Simulation summary

DFT (r2SCAN) run on MnInHfS3 (Cmcm) (remark: without LO-TO splitting) finished: highest phonon wavenumber at q = 0 (without LO–TO splitting) = 363 cm⁻¹
r2SCAN+U run on AlW3O8 (P-1) (remark: without LO-TO splitting) finished: highest phonon wavenumber at q = 0 (without LO–TO splitting) = 842 cm⁻¹
r2SCAN+rVV10 run on K6CoSe4 (P63mc) (remark: without LO-TO splitting) finished: highest phonon wavenumber at q = 0 (without LO–TO splitting) = 203 cm⁻¹
DFT (r2SCAN) run on RhSbS3 (Pnma) (remark: without LO-TO splitting) finished: highest phonon wavenumber at q = 0 (without LO–TO splitting) = 363 cm⁻¹
r2SCAN+U run on LaTiSiO5 (C2/c) (remark: without LO-TO splitting) finished: highest phonon wavenumber at q = 0 (without LO–TO splitting) = 943 cm⁻¹
DFT (r2SCAN) run on TmPS (Pnma) (remark: without LO-TO splitting) finished: highest phonon wavenumber at q = 0 (without LO–TO splitting) = 405 cm⁻¹
r2SCAN+rVV10 run on C12H24Br2CaN6O7 (C2) (remark: without LO-TO splitting) finished: highest phonon wavenumber at q = 0 (without LO–TO splitting) = 3680 cm⁻¹
DFT (r2SCAN) run on lutetium niobate (C2/m) (remark: without LO-TO splitting) finished: highest phonon wavenumber at q = 0 (without LO–TO splitting) = 859 cm⁻¹
DFT (r2SCAN) run on BaHfSi3O9 (P-6c2) (remark: without LO-TO splitting) finished: highest phonon wavenumber at q = 0 (without LO–TO splitting) = 1127 cm⁻¹
DFT (r2SCAN) run on TlZnAsO4 (P21) (remark: without LO-TO splitting) finished: highest phonon wavenumber at q = 0 (without LO–TO splitting) = 867 cm⁻¹
r2SCAN+rVV10 run on RbK2Br3 (P-3m1) (remark: without LO-TO splitting) finished: highest phonon wavenumber at q = 0 (without LO–TO splitting) = 153 cm⁻¹
DFT (r2SCAN) run on K2CuP2O7 (P-421m) (remark: without LO-TO splitting) finished: highest phonon wavenumber at q = 0 (without LO–TO splitting) = 1199 cm⁻¹
DFT (r2SCAN) run on Li2RuF6 (P42/mnm) (remark: without LO-TO splitting) finished: highest phonon wavenumber at q = 0 (without LO–TO splitting) = 643 cm⁻¹
r2SCAN+rVV10 run on bismuth telluride (P-3m1) (remark: without LO-TO splitting) finished: highest phonon wavenumber at q = 0 (without LO–TO splitting) = 147 cm⁻¹; vs lab value: Bi2Te3 (tetradymite, R-3m): highest zone-centre phonon = 134 cm⁻¹ (Raman spectroscopy)
DFT (r2SCAN) run on LaCu2InO4 (P-3m1) (remark: without LO-TO splitting) finished: highest phonon wavenumber at q = 0 (without LO–TO splitting) = 709 cm⁻¹
DFT (r2SCAN) run on Ba5B4TeO14 (P4/mnc) (remark: without LO-TO splitting) finished: highest phonon wavenumber at q = 0 (without LO–TO splitting) = 1449 cm⁻¹